We ran r2SCAN meta-GGA on cubic perovskite SrNbO3 [Pm-3m] and found that its bulk modulus K is 190 GPa.
We ran r²SCAN+rVV10 on KF·4H2O [P21/c] and found that its bulk modulus K is 23 GPa.
We ran r²SCAN+D4 on SiTeS [P-1] and found that its bulk modulus K is 14 GPa.
When Na2PaI6 [Pnnm] is calculated with r²SCAN+rVV10, the bulk modulus K is 15 GPa.
We ran r²SCAN+rVV10 on tetragonal As2 Cs1 Ge2 Nb2 [#139] and found that its bulk modulus K is 79 GPa.
We ran r2SCAN meta-GGA on cubic Pd1 Sn2 [#216] and found that its bulk modulus K is 85 GPa.
We ran r2SCAN meta-GGA on orthorhombic Cs₂TeO₄ (cesium tellurate) [#62] and found that its bulk modulus K is 21 GPa.
When tetragonal O4 Pb1 Zn2 [#91] is calculated with r²SCAN+U, the bulk modulus K is 147 GPa.
We ran r²SCAN+rVV10 on cubic Ge20 Hg1 I3 Sb3 [#223] and found that its bulk modulus K is 67 GPa.
We ran r²SCAN+rVV10 on Ba2FeS4 [P21/m] and found that its bulk modulus K is 44 GPa.
We ran r2SCAN meta-GGA on monoclinic Ac1 N1 O2 Zr1 [#7] and found that its bulk modulus K is 171 GPa.
We ran r²SCAN+U on orthorhombic Mo1 O4 Sc1 [#60] and found that its bulk modulus K is 184 GPa.
When hexagonal Nb2 P1 Se2 [#194] is calculated with r2SCAN meta-GGA, the bulk modulus K is 50 GPa.
We ran r2SCAN meta-GGA on cubic B2 O7 Zn4 [#210] and found that its bulk modulus K is 134 GPa.
When Ba4InAs3Te [Cmmm] is calculated with r²SCAN+rVV10, the bulk modulus K is 36 GPa.
We ran r2SCAN meta-GGA on monoclinic As8 Fe1 Ni7 V1 Zr7 [#6] and found that its bulk modulus K is 163 GPa.
When trigonal C4 Rb1 Se8 Ta8 [#156] is calculated with r2SCAN meta-GGA, the bulk modulus K is 46 GPa.
When orthorhombic B1 C2 Mo1 Nb2 [#63] is calculated with r2SCAN meta-GGA, the bulk modulus K is 312 GPa.
We ran r²SCAN+U on triclinic Cu15 Gd7 Li1 O32 Ta1 [#1] and found that its bulk modulus K is 171 GPa.
When CrB-type YCo [#63] is calculated with r2SCAN meta-GGA, the bulk modulus K is 70 GPa.
When orthorhombic Ge1 Mn1 O12 Ti4 [#65] is calculated with r²SCAN+U, the bulk modulus K is 238 GPa.
We ran r2SCAN meta-GGA on tetragonal Ca₃V₂O₈ (calcium orthovanadate) [#98] and found that its bulk modulus K is 85 GPa. When Ca3V2O8 (trigonal whitlockite-related, R3c) is measured, the bulk modulus is 69 GPa (296 K, high-pressure synchrotron powder XRD).
We ran r²SCAN+U on tetragonal Mg2 Mn1 Ni1 O4 [#123] and found that its bulk modulus K is 175 GPa.
When Y2Sc3RuSn2 [P4/mmm] is calculated with r2SCAN meta-GGA, the bulk modulus K is 76 GPa.
When tetragonal Ba1 C2 Ni1 [#123] is calculated with r²SCAN+rVV10, the bulk modulus K is 67 GPa.
We ran r²SCAN+rVV10 on tetragonal H2 Na4 Pt5 [#128] and found that its bulk modulus K is 86 GPa.
When monoclinic Ca1 Cr1 Nb1 O6 Y1 [#7] is calculated with r2SCAN meta-GGA, the bulk modulus K is 187 GPa.
When trigonal O8 Te1 V2 [#147] is calculated with r²SCAN+U+rVV10, the bulk modulus K is 32 GPa.
When EuGe2-type strontium digermanide is calculated with r2SCAN meta-GGA, the bulk modulus K is 52 GPa.
When Ho6Ni16Si7 [Fm-3m] is calculated with r2SCAN meta-GGA, the bulk modulus K is 157 GPa.
When FeRhAl2 [I4/mmm] is calculated with r2SCAN meta-GGA, the bulk modulus K is 169 GPa.
When cubic Hg1 Pb3 [#221] is calculated with r2SCAN meta-GGA, the bulk modulus K is 45 GPa.